DFT results

delta-Al3Ni2, uniaxial strain ε = -2% along [11-20] by hybrid DFT (HSE06) → volume 13.4 Å³/atom
Cu3N (Pm-3m), +1.5% biaxial strain in the (001) plane by hybrid DFT (HSE06) → theoretical smallest direct gap 1.742 eV, energy relative to the unstrained cell 4.980 meV/atom, mean in-plane stress, positive in tension 3.695 GPa [observed: Cu3N (Pm-3m): smallest direct gap 2.15 eV (film, direct, activated reactive evaporation)]
ScGaAl2N4 (Cmmm), -1% biaxial strain in the (100) plane by DFT-PBEsol → energy relative to the unstrained cell 3.418 meV/atom, mean in-plane stress, positive in tension -5.715 GPa
BaPdNiSi (R3m, rhombohedral), lattice fixed to that of BaPdNiGa by DFT (r2SCAN) → mean distance to the nearest neighbour 2.664 Å, mean distance from the Si site to its 6 nearest neighbours 2.517 Å
Nb3Ru4Cu (I4/mmm, tetragonal), -1.2% (001) biaxial strain by DFT (r2SCAN) → strain normal to the (001) plane 1.201 %
Ca2Ga3Zn (Cm, monoclinic) by r2SCAN+D3(BJ) → formation energy -0.57 eV/atom
Hf2PdCu3 (P4mm, tetragonal) by DFT-PBEsol → formation energy -0.34 eV/atom
YScAl2N4 (P4mm, tetragonal) by hybrid DFT (HSE06) → theoretical smallest direct gap 1.269 eV
ordered Rb0.5Cs0.5ScTe2 (P-6m2, hexagonal) by PBEsol+SOC → electron effective mass 0.61 m_e
TaNi5 (P-62m), -4.5% uniaxial strain along [0001] by optB86b-vdW (remark: doubtful: the average over energy may be far from the value at the Fermi level itself, and can even change the other way) → density of states within about 0.2 eV of the Fermi level 0.737 states/eV per atom
Ti3TaZn2 (P-3m1, trigonal) by PET-MAD-S 1.6 (machine-learned potential) → volume 15.9 Å³/atom
HgWN2 (P63/mmc, hexagonal) by hybrid DFT (HSE06) (remark: doubtful: it includes the strain energy of another functional's geometry) → formation energy 0.27 eV/atom
LaIrAl3 (I4mm, tetragonal) by hybrid DFT (HSE06) → elastic constant C33 159.6 GPa, elastic constant C44 37.21 GPa, Poisson's ratio (Hill average) 0.329, longitudinal speed of sound in a polycrystal 4.593 km/s, transverse speed of sound in a polycrystal 2.319 km/s, elastic Debye temperature 284.1 K
Ag2HgSiSe3Te (Cm, monoclinic), -0.75% (001) biaxial strain by DFT (r2SCAN) → volume 27.0 Å³/atom
AuZn2Ga (R3m) by MS-PBEl → volume 17.3 Å³/atom
Zr2Ta2SiGe (Imma), -1% biaxial strain in the (001) plane by DFT (r2SCAN) → volume 18.1 Å³/atom
ScVO2Br2 (Pmm2, orthorhombic) by r2SCAN+D3(BJ) → volume 19.1 Å³/atom
PtZn2Cu4 (I4/mmm, tetragonal) by MACE-MPA-0 (machine-learned potential) → volume 14.5 Å³/atom
Ca2Zn4B4ON (Cmmm), on the lattice of Ca2Co4B4ON by DFT (r2SCAN) → mean distance to the nearest neighbour 1.794 Å, mean distance from the Zn site to its 4 nearest neighbours 2.099 Å
CsTlO2 (R-3m) by DFT (LDA) → formation energy -1.23 eV/atom
ordered Mg0.5Cd0.5GeBi2 (I-4, tetragonal) by DFT-PBEsol → theoretical band gap 0.00 eV
ordered Cd0.75Zn0.25S0.125Se0.875 (P3m1, trigonal), +4.5% biaxial strain in (0001), no Poisson relaxation by DFT-PBEsol → theoretical smallest direct gap 0.488 eV
Hf3Au (Pm-3n, cubic) by r2SCAN+rVV10 → density of states within about 0.4 eV of the Fermi level 0.865 states/eV per atom
NiAu (P4/nmm, tetragonal), at p = 6 GPa by r2SCAN+rVV10 → density of states within about 0.2 eV of the Fermi level 0.704 states/eV per atom, mean Fermi velocity 3.365 10⁵ m/s, spin polarisation near the Fermi level -61.39 %, largest spin moment on one atom 0.665 μB
TaWIr10 (C2/m, monoclinic) by r2SCAN-L → formation energy -0.32 eV/atom
In3Al2N2P3 (R3m, rhombohedral), uniaxial strain ε = +2.4% along [1-100] by optB86b-vdW → volume 19.7 Å³/atom
Ca3Ni2O5 (Immm, orthorhombic) by rigid-ion Morse (force field) (remark: doubtful: it relaxed to a cell whose proportions differ from the given one's by over 8%) → volume 12.5 Å³/atom
FeNi2S4 (C2/m, monoclinic), lattice fixed to that of FeNi2Se4 by hybrid DFT (HSE06) (remark: doubtful) → largest spin moment on one atom 3.843 μB
Ag3Sb (Pmmn, orthorhombic) by rSCAN (remark: doubtful: it includes the strain energy of another functional's geometry) → formation energy 0.04 eV/atom [observed: formation enthalpy 0.841 kJ/mol, or 0.00218 eV per atom (extrapolated from 350–500 K, at 298 K, by a solid-state galvanic cell)]
LaAl2C2 (P-3m1, trigonal) by PET-MAD-S 1.6 (machine-learned potential) (remark: without LO-TO splitting) → highest zone-center phonon 576 cm-1
Ti2CGe MAX phase, +1% (10-10) biaxial strain by DFT-PBEsol → resistivity at 300 K 16.8 μΩ cm [observed: unstrained Ti2CGe (211 MAX phase, P63/mmc): resistivity 30 μΩ cm (300 K)]
YRhAl5 (P4/mmm) by MACE-MPA-0 (machine-learned potential) → bulk modulus 103 GPa